| compound | symmetry | system | method | remark | result | experiment |
|---|---|---|---|---|---|---|
| argutite (GeO₂) | - | - | a photodiode's simulation (drift-diffusion, with HSE06's gap and carriers and r²SCAN+rVV10's spectrum) | for evenly absorbed light, since the calculation absorbs none | photodiode 3 dB bandwidth 6.28 GHz; photodiode saturation current density 1693.2 A/cm² | - |
| NaInCl4 | P2/c | carriers: electrons | a thermal average over PBEsol's bands (fitted to HSE06's) | - | electron conductivity effective mass (HSE06) 0.553 m_0 | - |
| Cs₃AlO₃ | P2₁/c | gap: HSE06, wavelength: 589, thickness: 500 | r2SCAN | - | computed Kane energy at the minimum direct band gap 0.21 eV | - |
| Ta₃SiC | Cmcm | - | r2SCAN | - | spectral width of the hyperbolic region 0.00 eV; CIELAB chroma C*ab 4; color coordinate L* 77; a* value 4; b* 1; lowest of the three principal plasma energies 3.23 eV | - |
| Zr₄AsTe₅ | C2/m | - | r2SCAN | - | incompressibility 29 GPa | - |
| Ru₃Ir | P6₃/mmc | - | r²SCAN, with independent particles | - | 193 nm k value of the film 2.68; film RI at 193 nm 0.71; absorber thickness for OD = 3 at λ = 193 nm 42 nm | - |
| Ag₂BeSnS₄ | I-4 | temperature: 300, grain: 20, mass of: Be, mass: 112.0 | Boltzmann equation in r²SCAN, with Be's mass set to 112 | - | wave-like tunneling fraction of the lattice thermal conductivity at room temperature from the Boltzmann transport equation in r2SCAN with the mass of one element altered 9.20 %; r2SCAN BTE 4ph share of heat-carrying phonon scattering at room temperature with mass substitution on one element 29.2 %; mean free path above which phonons carry half of the heat at room temperature (Boltzmann transport equation, r²SCAN, altered mass for one element) 20.2 nm; a-axis lattice thermal conductivity κ_lat at room temperature with mass substitution on one element (r2SCAN, phonon BTE) 1.26 W/(m K); κl,b (300 K, BTE, r2SCAN, mass substitution on one element) 1.26 W/(m K); phonon thermal conductivity in the c direction at room temperature from the BTE with r2SCAN force constants and one element assigned a different mass 1.12 W/(m K) | - |
| CaRuO₄ | P-1 | - | HSE06 | - | computed band-gap energy 2.28 eV | - |
| Li2NiMn(PO4)2 | P21/m | (10-1) surface | r²SCAN+U | - | surface energy γ 0.77 J/m² | - |
| cubic Mg₂Ge | - | - | Boltzmann equation in r²SCAN | - | ratio of κL in the most conductive direction to that in the least conductive at room temperature (Boltzmann transport, r²SCAN) 1.00; r2SCAN BTE phonon thermal conductivity κph in the direction of poorest heat conduction at room temperature 10.11 W/(m K); mean fractional phonon linewidth ⟨Γ/ω⟩ at room temperature from r²SCAN 1.1 %; κl,avg (300 K, phonon BTE, r2SCAN) 10.11 W/(m K) | thermal conductivity = 6.6 W/(m K) (300 K) |
| RuB₄ | Pmmn | - | r2SCAN | - | phonon-limited resistivity at room temperature along the most conductive direction (r2SCAN, with any spin-orbit correction) 12.64 μΩ cm | - |
| Zr₃TiO₈ | I-42m | - | an optimally tuned hybrid with spin-orbit coupling | - | computed band-gap energy 5.55 eV | - |
| Sr₃CdO₄ | Pm-3m | - | r²SCAN+rVV10 | - | computed Kane energy at the minimum direct band gap 0.47 eV | - |
| Y₂Zr₂Rh | I4/mmm | - | r2SCAN | - | computed band-gap energy 0.00 eV | - |
| matlockite-type BaBrF | - | - | HSE06 | - | computed band-gap energy 6.09 eV | optical gap = 7.6 eV (excitation spectrum threshold) |
| Hf₃InN | Cmcm | - | r2SCAN | - | ρph(300 K) along the best-conducting direction (r2SCAN) 16.09 μΩ cm | - |